{"formula": "Al1 Se2 Ta1 Te2", "case": "2D sheet, -3% uniaxial strain along the shortest lattice vector", "xc": "GGA-PBEsol", "near-Fermi-level density of states (DOS, window half-width ≈ 0.2 eV) [states/eV per atom]": 0.249, "2D uniaxial stress σ (positive in tension) [N/m]": -1.744}
{"formula": "Al2 Bi3 In1", "sg": "P3m1", "case": "same cell size and shape as InAl2Sb3", "xc": "GGA-PBEsol", "compression modulus [GPa]": 60}
{"formula": "c-HfO2", "xc": "GGA-PBEsol", "remark": "without LO-TO splitting", "highest phonon wavenumber at q = 0 (without LO–TO splitting) [1/cm]": 590, "measured": "HfO2 (P21/c): highest zone-centre phonon = 773 cm⁻¹ (Raman scattering)"}
{"formula": "rock salt PbTe", "sg": "Fm-3m", "xc": "GGA-PBE", "linear birefringence (e-ray index minus o-ray index)": 0.000}
{"formula": "Ge1 Hf1 Si1 Te8 V1", "case": "2D sheet", "xc": "GGA-PBE", "remark": "doubtful", "electron affinity χ [eV]": 4.19}
{"formula": "Cr1 P4 Ti1", "sg": "Pnnm", "xc": "GGA-PBE", "lattice parameter a [Å]": 8.243, "length of lattice vector b [Å]": 12.14, "lattice parameter c [Å]": 3.326}
{"formula": "NbP", "sg": "P-6m2", "xc": "LDA+SOC", "near-Fermi-level density of states (DOS, window half-width ≈ 0.2 eV) [states/eV per atom]": 0.264, "avg. Fermi velocity v_F [10⁵ m/s]": 3.033}
{"formula": "Ge1 Hf1 O4", "sg": "Cmmm", "xc": "r²SCAN", "m_e* [m₀]": 0.37}
{"formula": "ordered Sn0.375Ge0.625", "sg": "Pm", "xc": "r²SCAN", "shortest Sn–X distance (X in the first shell) [Å]": 2.599, "largest Sn–ligand distance in the first coordination shell [Å]": 2.738}
{"formula": "Al1 Li1 S2", "sg": "P3m1", "xc": "GGA-PBEsol", "compression modulus [GPa]": 43}
{"formula": "ordered In0.5Ga0.25Al0.25As", "sg": "R3m", "xc": "r²SCAN", "calculated lowest direct bandgap [eV]": 0.493}
{"formula": "ordered Sc0.5In0.5N", "sg": "P-3m1", "xc": "rSCAN", "calculated lowest direct bandgap [eV]": 1.564}